{"formula": "hexagonal Bi1 Cd1 Te3 Tl1", "sg": "P6₃mc", "xc": "r2SCAN+rVV10", "B_0 [GPa]": 36}
{"formula": "Be2P3O6F7", "sg": "R32", "xc": "DD-r2SCANH", "computed E_g [eV]": 12.45}
{"formula": "triclinic B2 Ba1 Ge1 O6", "sg": "P1", "xc": "r2SCAN", "B_0 [GPa]": 82}
{"formula": "monoclinic Cd1 Cr1 F4", "sg": "P2₁/c", "case": "start: HSE06", "xc": "DFT (HSE06)", "energy gap E_g of the HSE06 starting point for one-shot GW [eV]": 1.95}
{"formula": "orthorhombic osmium(IV) oxide", "sg": "Pbcn", "measured": "OsO2 (P42/mnm): volume 10.75 Å³/atom (diffraction)", "xc": "PBEsol", "cell volume per atom [Å^3/atom]": 10.3}
{"formula": "orthorhombic Rh2 Sn1 Sr2", "sg": "Fdd2", "xc": "r2SCAN", "magnetic moment [μ_B/atom]": 0.00}
{"formula": "monoclinic Br1 Co1 Te1", "sg": "C2/m", "xc": "r2SCAN+rVV10", "magnetic moment [μ_B/atom]": 0.00}
{"formula": "monoclinic lithium metagermanate", "sg": "P2₁/c", "case": "ion: Li, by: vacancy, directions: 1", "xc": "r2SCAN (on a learned potential's structures, which DFT didn't relax again where its forces were small, with any size correction from that potential's own relaxations)", "activation energy for lithium vacancy hopping [eV]": 0.33}
{"formula": "trigonal As1 S2 Sc2 Tl1", "sg": "P-3m1", "xc": "rev-vdW-DF2", "density ρ [g/cm^3]": 5.41, "decomposition energy ΔE_d (compound minus competing phases) [meV per atom]": 6}
{"formula": "orthorhombic Ba1 Cs1 F3", "sg": "Pnma", "xc": "r2SCAN", "cell volume per atom [Å^3/atom]": 24.6}
{"formula": "tetragonal Mn2 Si2 U1", "sg": "I4/mmm", "xc": "r2SCAN", "E_form [eV/atom]": -0.47}
{"formula": "trigonal Al3 C4 Hf2", "sg": "P3m1", "xc": "r2SCAN", "E_form [eV/atom]": -0.58}